Simulation summary

formula  symmetry  system  theory  remark  result  experiment
wurtzite BeTe  -  temperature: 300  DFT-HSE06  -  HSE06 BTE lattice thermal conductivity κ$_{L}$ in the best-conducting direction at 300 K 69.32 W m⁻¹ K⁻¹; κ$_{L}$,avg (300 K, isotopically pure, BTE, HSE06) 144.50 W m⁻¹ K⁻¹; 4-phonon scattering normalised by total scattering for heat-transporting modes at 300 K (phonon Boltzmann equation, HSE06 hybrid DFT) 10.5 %; phonon mean free path at 50% cumulative lattice thermal conductivity at 300 K (BTE, HSE06) 149.9 nm; 300 K lattice thermal conductivity (LTC) along a from the Peierls–Boltzmann equation using HSE06 69.32 W m⁻¹ K⁻¹; lattice thermal conductivity along the b axis at 300 K from the Boltzmann transport equation with HSE06 69.32 W m⁻¹ K⁻¹  -
cubic Al$_{6}$Tl$_{4}$Na$_{4}$Si$_{6}$O$_{24}$BrF  P23, cubic  temperature: 300  DFT-HSE06  -  HSE06 BTE lattice thermal conductivity κ$_{L}$ in the best-conducting direction at 300 K 1.18 W m⁻¹ K⁻¹; κ$_{L}$,avg (300 K, isotopically pure, BTE, HSE06) 1.19 W m⁻¹ K⁻¹; 4-phonon scattering normalised by total scattering for heat-transporting modes at 300 K (phonon Boltzmann equation, HSE06 hybrid DFT) 15.1 %; phonon mean free path at 50% cumulative lattice thermal conductivity at 300 K (BTE, HSE06) 2.0 nm; 300 K lattice thermal conductivity (LTC) along a from the Peierls–Boltzmann equation using HSE06 1.18 W m⁻¹ K⁻¹; lattice thermal conductivity along the b axis at 300 K from the Boltzmann transport equation with HSE06 1.18 W m⁻¹ K⁻¹  -
tetragonal Al$_{4}$Si$_{3}$O$_{12}$  I$\bar{4}$2d, tetragonal  temperature: 300  DFT-HSE06  -  HSE06 BTE lattice thermal conductivity κ$_{L}$ in the best-conducting direction at 300 K 23.15 W m⁻¹ K⁻¹; κ$_{L}$,avg (300 K, isotopically pure, BTE, HSE06) 20.70 W m⁻¹ K⁻¹; 4-phonon scattering normalised by total scattering for heat-transporting modes at 300 K (phonon Boltzmann equation, HSE06 hybrid DFT) 1.6 %; phonon mean free path at 50% cumulative lattice thermal conductivity at 300 K (BTE, HSE06) 86.4 nm; 300 K lattice thermal conductivity (LTC) along a from the Peierls–Boltzmann equation using HSE06 23.15 W m⁻¹ K⁻¹; lattice thermal conductivity along the b axis at 300 K from the Boltzmann transport equation with HSE06 23.15 W m⁻¹ K⁻¹  -
cubic Be$_{3}$ZnTe$_{4}$  P$\bar{4}$3m, cubic  temperature: 300  DFT-HSE06  -  HSE06 BTE lattice thermal conductivity κ$_{L}$ in the best-conducting direction at 300 K 25.66 W m⁻¹ K⁻¹; κ$_{L}$,avg (300 K, isotopically pure, BTE, HSE06) 29.16 W m⁻¹ K⁻¹; 4-phonon scattering normalised by total scattering for heat-transporting modes at 300 K (phonon Boltzmann equation, HSE06 hybrid DFT) 8.0 %; phonon mean free path at 50% cumulative lattice thermal conductivity at 300 K (BTE, HSE06) 160.7 nm; 300 K lattice thermal conductivity (LTC) along a from the Peierls–Boltzmann equation using HSE06 25.66 W m⁻¹ K⁻¹; lattice thermal conductivity along the b axis at 300 K from the Boltzmann transport equation with HSE06 25.66 W m⁻¹ K⁻¹  -
monoclinic Ca$_{2}$Tl$_{2}$O$_{5}$  C2/m, monoclinic  temperature: 300  DFT-HSE06  -  HSE06 BTE lattice thermal conductivity κ$_{L}$ in the best-conducting direction at 300 K 2.93 W m⁻¹ K⁻¹; κ$_{L}$,avg (300 K, isotopically pure, BTE, HSE06) 2.03 W m⁻¹ K⁻¹; 4-phonon scattering normalised by total scattering for heat-transporting modes at 300 K (phonon Boltzmann equation, HSE06 hybrid DFT) 15.8 %; phonon mean free path at 50% cumulative lattice thermal conductivity at 300 K (BTE, HSE06) 6.2 nm; 300 K lattice thermal conductivity (LTC) along a from the Peierls–Boltzmann equation using HSE06 1.73 W m⁻¹ K⁻¹; lattice thermal conductivity along the b axis at 300 K from the Boltzmann transport equation with HSE06 2.93 W m⁻¹ K⁻¹  -
tetragonal PtBeS$_{2}$  P4$_{2}$/mmc, tetragonal  temperature: 300  DFT-HSE06  -  HSE06 BTE lattice thermal conductivity κ$_{L}$ in the best-conducting direction at 300 K 88.71 W m⁻¹ K⁻¹; κ$_{L}$,avg (300 K, isotopically pure, BTE, HSE06) 73.20 W m⁻¹ K⁻¹; 4-phonon scattering normalised by total scattering for heat-transporting modes at 300 K (phonon Boltzmann equation, HSE06 hybrid DFT) 5.0 %; phonon mean free path at 50% cumulative lattice thermal conductivity at 300 K (BTE, HSE06) 223.8 nm; 300 K lattice thermal conductivity (LTC) along a from the Peierls–Boltzmann equation using HSE06 88.71 W m⁻¹ K⁻¹; lattice thermal conductivity along the b axis at 300 K from the Boltzmann transport equation with HSE06 88.71 W m⁻¹ K⁻¹  -
rhombohedral Mn$_{4}$HgBa$_{6}$O$_{15}$  R32, rhombohedral  temperature: 300  DFT-HSE06  without scattering by spins  HSE06 BTE lattice thermal conductivity κ$_{L}$ in the best-conducting direction at 300 K 1.80 W m⁻¹ K⁻¹; κ$_{L}$,avg (300 K, isotopically pure, BTE, HSE06) 1.32 W m⁻¹ K⁻¹; 300 K lattice thermal conductivity (LTC) along a from the Peierls–Boltzmann equation using HSE06 1.07 W m⁻¹ K⁻¹; lattice thermal conductivity along the b axis at 300 K from the Boltzmann transport equation with HSE06 1.07 W m⁻¹ K⁻¹; κ$_{L}$,c (300 K, BTE, HSE06) 1.80 W m⁻¹ K⁻¹  -
triclinic ordered Hf$_{0.25}$Zr$_{0.75}$O$_{2}$  P1, triclinic  -  DFT-HSE06  -  HSE06 BTE lattice thermal conductivity κ$_{L}$ in the best-conducting direction at 300 K 8.85 W m⁻¹ K⁻¹  -
TiTaOs4AlSi  P4/mmm  temperature: 300  DFT-HSE06  -  HSE06 BTE lattice thermal conductivity κ$_{L}$ in the best-conducting direction at 300 K 21.38 W m⁻¹ K⁻¹; κ$_{L}$,avg (300 K, isotopically pure, BTE, HSE06) 21.55 W m⁻¹ K⁻¹; 4-phonon scattering normalised by total scattering for heat-transporting modes at 300 K (phonon Boltzmann equation, HSE06 hybrid DFT) 3.8 %; phonon mean free path at 50% cumulative lattice thermal conductivity at 300 K (BTE, HSE06) 51.7 nm; 300 K lattice thermal conductivity (LTC) along a from the Peierls–Boltzmann equation using HSE06 21.38 W m⁻¹ K⁻¹; lattice thermal conductivity along the b axis at 300 K from the Boltzmann transport equation with HSE06 21.38 W m⁻¹ K⁻¹  -
calcite-type AlBO$_{3}$  -  temperature: 300  DFT-HSE06  -  HSE06 BTE lattice thermal conductivity κ$_{L}$ in the best-conducting direction at 300 K 42.95 W m⁻¹ K⁻¹; κ$_{L}$,avg (300 K, isotopically pure, BTE, HSE06) 42.75 W m⁻¹ K⁻¹; 4-phonon scattering normalised by total scattering for heat-transporting modes at 300 K (phonon Boltzmann equation, HSE06 hybrid DFT) 3.4 %; phonon mean free path at 50% cumulative lattice thermal conductivity at 300 K (BTE, HSE06) 35.5 nm; 300 K lattice thermal conductivity (LTC) along a from the Peierls–Boltzmann equation using HSE06 42.95 W m⁻¹ K⁻¹; lattice thermal conductivity along the b axis at 300 K from the Boltzmann transport equation with HSE06 42.95 W m⁻¹ K⁻¹  -
NbSbO5  C2/m  -  DFT-HSE06  -  HSE06 BTE lattice thermal conductivity κ$_{L}$ in the best-conducting direction at 300 K 26.58 W m⁻¹ K⁻¹  -
Pt2VO6  C2/m  temperature: 300  DFT-HSE06  without scattering by spins, k-mesh untested  HSE06 BTE lattice thermal conductivity κ$_{L}$ in the best-conducting direction at 300 K 97.34 W m⁻¹ K⁻¹; κ$_{L}$,avg (300 K, isotopically pure, BTE, HSE06) 53.36 W m⁻¹ K⁻¹; 300 K lattice thermal conductivity (LTC) along a from the Peierls–Boltzmann equation using HSE06 37.74 W m⁻¹ K⁻¹; lattice thermal conductivity along the b axis at 300 K from the Boltzmann transport equation with HSE06 97.34 W m⁻¹ K⁻¹; κ$_{L}$,c (300 K, BTE, HSE06) 24.27 W m⁻¹ K⁻¹  -
trigonal Al$_{2}$Co$_{4}$O$_{9}$  P$\bar{3}$c1, trigonal  temperature: 300  DFT-HSE06  -  HSE06 BTE lattice thermal conductivity κ$_{L}$ in the best-conducting direction at 300 K 55.63 W m⁻¹ K⁻¹; κ$_{L}$,avg (300 K, isotopically pure, BTE, HSE06) 53.79 W m⁻¹ K⁻¹; 4-phonon scattering normalised by total scattering for heat-transporting modes at 300 K (phonon Boltzmann equation, HSE06 hybrid DFT) 1.2 %; phonon mean free path at 50% cumulative lattice thermal conductivity at 300 K (BTE, HSE06) 148.4 nm; 300 K lattice thermal conductivity (LTC) along a from the Peierls–Boltzmann equation using HSE06 51.74 W m⁻¹ K⁻¹; lattice thermal conductivity along the b axis at 300 K from the Boltzmann transport equation with HSE06 51.74 W m⁻¹ K⁻¹  -
La2(SeO3)3  P-1  -  DFT-HSE06  -  HSE06 BTE lattice thermal conductivity κ$_{L}$ in the best-conducting direction at 300 K 1.20 W m⁻¹ K⁻¹  -
zinc blende GaN  F$\bar{4}$3m, cubic  temperature: 300, grain: 20  DFT-HSE06  -  HSE06 BTE lattice thermal conductivity κ$_{L}$ in the best-conducting direction at 300 K 226.45 W m⁻¹ K⁻¹; κ$_{L}$,avg (300 K, isotopically pure, BTE, HSE06) 326.94 W m⁻¹ K⁻¹; 4-phonon scattering normalised by total scattering for heat-transporting modes at 300 K (phonon Boltzmann equation, HSE06 hybrid DFT) 5.5 %; phonon mean free path at 50% cumulative lattice thermal conductivity at 300 K (BTE, HSE06) 286.7 nm; 300 K lattice thermal conductivity (LTC) along a from the Peierls–Boltzmann equation using HSE06 226.45 W m⁻¹ K⁻¹; lattice thermal conductivity along the b axis at 300 K from the Boltzmann transport equation with HSE06 226.45 W m⁻¹ K⁻¹  GaN (P63mc): thermal conductivity = 200 W/(m K) (single crystal, 1e+18 carriers per cm³, in the basal plane, 298 K, n-type, laser flash)
Y2O2Te  C2/c  temperature: 300  DFT-HSE06  -  HSE06 BTE lattice thermal conductivity κ$_{L}$ in the best-conducting direction at 300 K 6.81 W m⁻¹ K⁻¹; κ$_{L}$,avg (300 K, isotopically pure, BTE, HSE06) 5.18 W m⁻¹ K⁻¹; 4-phonon scattering normalised by total scattering for heat-transporting modes at 300 K (phonon Boltzmann equation, HSE06 hybrid DFT) 7.7 %; phonon mean free path at 50% cumulative lattice thermal conductivity at 300 K (BTE, HSE06) 8.8 nm; 300 K lattice thermal conductivity (LTC) along a from the Peierls–Boltzmann equation using HSE06 2.82 W m⁻¹ K⁻¹; lattice thermal conductivity along the b axis at 300 K from the Boltzmann transport equation with HSE06 6.81 W m⁻¹ K⁻¹  -
monoclinic Ga$_{2}$Pt$_{2}$O$_{7}$  C2/m, monoclinic  temperature: 300  DFT-HSE06  -  HSE06 BTE lattice thermal conductivity κ$_{L}$ in the best-conducting direction at 300 K 37.48 W m⁻¹ K⁻¹; κ$_{L}$,avg (300 K, isotopically pure, BTE, HSE06) 17.67 W m⁻¹ K⁻¹; 4-phonon scattering normalised by total scattering for heat-transporting modes at 300 K (phonon Boltzmann equation, HSE06 hybrid DFT) 4.3 %; phonon mean free path at 50% cumulative lattice thermal conductivity at 300 K (BTE, HSE06) 64.7 nm; 300 K lattice thermal conductivity (LTC) along a from the Peierls–Boltzmann equation using HSE06 7.66 W m⁻¹ K⁻¹; lattice thermal conductivity along the b axis at 300 K from the Boltzmann transport equation with HSE06 37.48 W m⁻¹ K⁻¹  -
rutile-type SiO$_{2}$  -  temperature: 300  DFT-HSE06  -  HSE06 BTE lattice thermal conductivity κ$_{L}$ in the best-conducting direction at 300 K 125.75 W m⁻¹ K⁻¹; κ$_{L}$,avg (300 K, isotopically pure, BTE, HSE06) 89.02 W m⁻¹ K⁻¹; 4-phonon scattering normalised by total scattering for heat-transporting modes at 300 K (phonon Boltzmann equation, HSE06 hybrid DFT) 2.1 %; phonon mean free path at 50% cumulative lattice thermal conductivity at 300 K (BTE, HSE06) 50.7 nm; 300 K lattice thermal conductivity (LTC) along a from the Peierls–Boltzmann equation using HSE06 67.78 W m⁻¹ K⁻¹; lattice thermal conductivity along the b axis at 300 K from the Boltzmann transport equation with HSE06 67.78 W m⁻¹ K⁻¹  thermal conductivity = 80 W/(m K) (single crystal, 295 K, time-domain thermoreflectance)
tetragonal ordered Mg$_{0.5}$Zn$_{0.5}$S  I$\bar{4}$2d, tetragonal  temperature: 300  DFT-HSE06  -  HSE06 BTE lattice thermal conductivity κ$_{L}$ in the best-conducting direction at 300 K 15.62 W m⁻¹ K⁻¹; κ$_{L}$,avg (300 K, isotopically pure, BTE, HSE06) 15.32 W m⁻¹ K⁻¹; 4-phonon scattering normalised by total scattering for heat-transporting modes at 300 K (phonon Boltzmann equation, HSE06 hybrid DFT) 8.2 %; phonon mean free path at 50% cumulative lattice thermal conductivity at 300 K (BTE, HSE06) 193.2 nm; 300 K lattice thermal conductivity (LTC) along a from the Peierls–Boltzmann equation using HSE06 14.41 W m⁻¹ K⁻¹; lattice thermal conductivity along the b axis at 300 K from the Boltzmann transport equation with HSE06 14.41 W m⁻¹ K⁻¹  -
monoclinic Ga$_{2}$O$_{3}$  -  -  DFT-HSE06  -  HSE06 BTE lattice thermal conductivity κ$_{L}$ in the best-conducting direction at 300 K 20.67 W m⁻¹ K⁻¹  -
Hf2ZrO3  P-62m  temperature: 300  DFT-HSE06  -  HSE06 BTE lattice thermal conductivity κ$_{L}$ in the best-conducting direction at 300 K 31.01 W m⁻¹ K⁻¹; κ$_{L}$,avg (300 K, isotopically pure, BTE, HSE06) 30.51 W m⁻¹ K⁻¹; 4-phonon scattering normalised by total scattering for heat-transporting modes at 300 K (phonon Boltzmann equation, HSE06 hybrid DFT) 3.0 %; phonon mean free path at 50% cumulative lattice thermal conductivity at 300 K (BTE, HSE06) 82.8 nm; 300 K lattice thermal conductivity (LTC) along a from the Peierls–Boltzmann equation using HSE06 27.98 W m⁻¹ K⁻¹; lattice thermal conductivity along the b axis at 300 K from the Boltzmann transport equation with HSE06 27.98 W m⁻¹ K⁻¹  -
orthorhombic-I HfO2  Pbca  temperature: 300  DFT-HSE06  -  HSE06 BTE lattice thermal conductivity κ$_{L}$ in the best-conducting direction at 300 K 15.69 W m⁻¹ K⁻¹; κ$_{L}$,avg (300 K, isotopically pure, BTE, HSE06) 14.76 W m⁻¹ K⁻¹; 4-phonon scattering normalised by total scattering for heat-transporting modes at 300 K (phonon Boltzmann equation, HSE06 hybrid DFT) 2.6 %; phonon mean free path at 50% cumulative lattice thermal conductivity at 300 K (BTE, HSE06) 69.8 nm; 300 K lattice thermal conductivity (LTC) along a from the Peierls–Boltzmann equation using HSE06 15.69 W m⁻¹ K⁻¹; lattice thermal conductivity along the b axis at 300 K from the Boltzmann transport equation with HSE06 13.49 W m⁻¹ K⁻¹  HfO2 (monoclinic, P21/c): thermal conductivity = 1.14 W/(m K)
rhombohedral Al$_{4}$ZnAs$_{4}$S  R3m, rhombohedral  temperature: 300  DFT-HSE06  -  HSE06 BTE lattice thermal conductivity κ$_{L}$ in the best-conducting direction at 300 K 21.64 W m⁻¹ K⁻¹; κ$_{L}$,avg (300 K, isotopically pure, BTE, HSE06) 20.74 W m⁻¹ K⁻¹; 4-phonon scattering normalised by total scattering for heat-transporting modes at 300 K (phonon Boltzmann equation, HSE06 hybrid DFT) 11.8 %; phonon mean free path at 50% cumulative lattice thermal conductivity at 300 K (BTE, HSE06) 166.5 nm; 300 K lattice thermal conductivity (LTC) along a from the Peierls–Boltzmann equation using HSE06 21.64 W m⁻¹ K⁻¹; lattice thermal conductivity along the b axis at 300 K from the Boltzmann transport equation with HSE06 21.64 W m⁻¹ K⁻¹  -
orthorhombic ordered OsGa$_{2.5}$Al$_{0.5}$  Cmm2, orthorhombic  temperature: 300  DFT-HSE06  -  HSE06 BTE lattice thermal conductivity κ$_{L}$ in the best-conducting direction at 300 K 7.46 W m⁻¹ K⁻¹; κ$_{L}$,avg (300 K, isotopically pure, BTE, HSE06) 6.81 W m⁻¹ K⁻¹; 4-phonon scattering normalised by total scattering for heat-transporting modes at 300 K (phonon Boltzmann equation, HSE06 hybrid DFT) 3.9 %; phonon mean free path at 50% cumulative lattice thermal conductivity at 300 K (BTE, HSE06) 83.6 nm; 300 K lattice thermal conductivity (LTC) along a from the Peierls–Boltzmann equation using HSE06 7.08 W m⁻¹ K⁻¹; lattice thermal conductivity along the b axis at 300 K from the Boltzmann transport equation with HSE06 7.46 W m⁻¹ K⁻¹  -